Q: What does r2SCAN meta-GGA give for orthorhombic Pb2MgSSe2 in No. 44?
A: The volume is 25.6 Å³ per atom.

Task: estimate the r2SCAN meta-GGA result for rhombohedral Ge4SnSe3Te2 in No. 160.
Answer: volume 26.3 Å³ per atom

Q: What does r²SCAN+D4 give for hexagonal Ga2TeS in No. 186 (+2.4% biaxial strain in the (0001) plane)?
A: The volume is 26.8 Å³ per atom.

Task: estimate the PET-OMat-S (machine-learned potential) result for orthorhombic bismuth indate in No. 33.
Answer: volume 14.6 Å³ per atom
In experiments on BiInO3 (Pna21), the volume is 13.99 Å³/atom (diffraction).

Task: estimate the MACE-MPA-0 (machine-learned potential) result for cubic Ca6HfSe2S6 in No. 225.
Answer: volume 25.5 Å³ per atom

Task: estimate the r2SCAN meta-GGA result for hexagonal Ti2CSi in No. 194.
Answer: volume 12.9 Å³ per atom

Task: estimate the HSE06 hybrid DFT result for rhombohedral Sc2YAl2N5 in No. 160.
Answer: volume 10.7 Å³ per atom

Task: estimate the PET-OMAD-S (machine-learned potential) result for orthorhombic TaTi3Co2 in No. 42.
Answer: volume 14.4 Å³ per atom

Task: estimate the MACE-MPA-0 (machine-learned potential) result for tetragonal LaRh2Cu4 in No. 139.
Answer: volume 15.7 Å³ per atom

Q: What does DFT (PBEsol) give for tetragonal NbNO in No. 109?
A: The volume is 13.0 Å³ per atom.
In experiments on NbNO (P21/c), the volume is 10.65 Å³/atom (diffraction).

Task: estimate the DFT (PBEsol) result for orthorhombic PtNiGeSi in No. 26.
Answer: volume 14.0 Å³ per atom

Task: estimate the PET-OMat-S (machine-learned potential) result for ScAl4Sb5 in I-4.
Answer: volume 31.5 Å³ per atom